First-principles data

Ca4Al6O13 [I-43m] / r²SCAN / ε∞: 2.60 / min. optical phonon freq. (Γ point): 68 1/cm / highest zone-centre vibrational frequency including the LO shift: 907 1/cm / average polar-mode frequency ⟨ω⟩: 197 1/cm
chalcopyrite AgAlSe₂, gap: HSE06, wavelength: 193, period: 100, width: 30, height: 300 / Meep, on r2SCAN+rVV10 with the gap of HSE06 / optical transmission through the wire-grid polarizer (WGP) at 193 nm: 7 %
BiTiNbO6 [Pna21], start: r²SCAN, carriers: electrons / G0W0 from r2SCAN, with spin-orbit coupling where it matters, averaged at 300 K, over all directions / average electron effective mass (G0W0): 2.469 m₀
Ba₃TaSb₃O [Pnma] / AMSET without the carriers' screening of phonons (r2SCAN's bands fitted to HSE06's, with spin-orbit coupling) / ratio of POP to total scattering rate for holes in the pristine crystal at T = 600 K: 98 % / ratio of the maximum p-type power factor along the best axis to the worst-axis power factor at the same carrier concentration (AMSET, 600 K): 30.9 / maximum p-type power factor along the best axis at 600 K from AMSET: 8.8 μW/(cm K²) / hole conductivity σp from AMSET (10¹⁹ holes/cm³, 600 K): 8 S/cm / AMSET-calculated mobility at 600 K for a hole concentration of 10¹⁹ cm⁻³: 5 cm²/(V s)
Ba3Ru2O7 [I4/mmm] / r²SCAN / formation energy per atom: -2.20 eV/atom
ordered Sc₀.₂₅Al₀.₇₅N(100) surface [Amm2] / r²SCAN / surface energy per unit area: 1.92 J/m²
ZrPd [Cmcm], (001) surface / r2SCAN+rVV10 / electron work function: 4.03 eV
LaCO [C2/m] / r2SCAN+rVV10 / volume per atom: 17.1 Å3/atom
Zr3Al3N [Fd-3m] / r²SCAN / G-modulus: 95 GPa / Young's modulus of elasticity: 233 GPa
DyCd₂ [P6/mmm] / phonons alone in r2SCAN, at 300 K / electron MFP at 300 K (r²SCAN, incl. SOC correction if any): 4.7 nm / ρph(300 K) from r2SCAN with any SOC correction: 29.03 uOhm cm
orthorhombic GdScO₃ / HSE / computed Eg: 6.22 eV
Sc₆Sn₂O [P3̄m1] / r²SCAN (remark: the magnetic order is undecided) / net magnetic moment μ: 0.54 Bohr magnetons per atom
TmP [Fm3̄m] / r²SCAN / r2SCAN electron-phonon resistivity at 300 K in the lowest-resistivity direction, including any SOC correction: 28.12 uOhm cm
Sc₂PdCu₂ [I4/mmm] / GGA-PBEsol / e-ph-limited resistivity at 300 K, minimised over current direction: 11.61 uOhm cm / resistivity anisotropy ρ_max/ρ_min: 2.37 / phonon-limited electrical resistivity at 77 K from the Ziman formula: 2.44 uOhm cm / temperature coefficient of resistivity (TCR) due to electron-phonon scattering at 300 K: 0.359 % per K / Drude relaxation time at 300 K: 18.2 fs / plasma frequency (PBEsol): 4.32 eV
olivine-type Mg₂GeS₄ / HSE / computed minimum direct energy gap: 3.60 eV
Hf₃AlO(130) surface [Cmcm] / GGA-PBEsol / electron work function: 3.95 eV
Y2Rh3In5 [Cmc21] / r²SCAN / room-temperature resistivity: 64.0 uOhm cm
Fe14CoAl [Cmmm] / r²SCAN / net magnetic moment μ: 2.39 Bohr magnetons per atom
CaY₂Te₄ [Pnma] / r²SCAN / volume per atom: 33.5 Å3/atom
orthorhombic InVO₄ / r2SCAN, Reuss's bound at 300 K / r2SCAN-calculated K_Reuss at 300 K: 80.0 GPa [lab value: bulk modulus 69 GPa (powder, synchrotron X-ray diffraction in a diamond-anvil cell)]
CuIn₂AsTe₂ [I4̄m2] / r²SCAN / e-ph coupling parameter for 0.05 doped holes per atom using the r²SCAN functional: 0.154 / r2SCAN ωln for hole doping of 0.05 per atom: 7.9 meV / superconducting critical temperature Tc at a hole doping of 0.05 per atom (anisotropic theory, r2SCAN): 0.0 K / r2SCAN superconducting transition temperature at a doping of 0.05 holes per atom: 0.0 K
Ca2GeS4 [Pnma] / r2SCAN+rVV10, harmonic / RMS displacement of Ge along one axis at 298 K (r2SCAN+rVV10): 0.0983 Å
Mn₇InN₂ [P4/mmm] / r2SCAN, with independent particles / thin-film extinction coefficient (k) at λ = 193 nm: 1.96 / thin-film refractive index (n) at λ = 193 nm: 1.48 / layer thickness d (OD = 3, λ = 193 nm): 55 nm
Li₂NiW₂O₈ [P1̄] / r2SCAN+U / min. optical phonon freq. (Γ point): 113 1/cm
Sc₄CP₂ [Pbam] / r²SCAN / ωp,mid/ωp,max (principal values): 0.90 / flat-surface absorptance averaged over the solar spectrum: 65 % / luminous transmittance in daylight (10 nm film): 41 % / plasmonic figure of merit −ε′/ε″ at 633 nm: 0.00 / reflectivity at 633 nm: 32 % / reflectivity difference ΔR between polarisations at λ = 633 nm: 10 points
Ca₂AuN [Cmcm] / time-dependent r2SCAN / position of the main maximum of −Im(1/ε) in TD-DFT: 12.1 eV
BaFeF4 [Cmc21] / r2SCAN+U / G-modulus: 24 GPa / Young's modulus of elasticity: 64 GPa
W2N [P63/mmc] / r2SCAN+rVV10 / volume per atom: 12.0 Å3/atom
Sr₂TmNbO₆ [Imm2], gap: G0W0, wavelength: 193, thickness: 500 / r2SCAN with independent particles and G0W0's gap, at long wavelengths / n(0) (IPA): 1.95 / static birefringence Δn (IPA): 0.004
TiVN₂ [R3̄m] / r²SCAN / net magnetic moment μ: 0.00 Bohr magnetons per atom
Ca₃SbBO₃ [P6₃/mmc] / DD-r2SCANH with spin-orbit coupling / minimum direct energy gap less the fundamental gap with the dielectric-dependent hybrid DD-r²SCANH: 0.41 eV
Ca₂InSbO₆ [P2₁/c] / r²SCAN / bulk elastic modulus: 158 GPa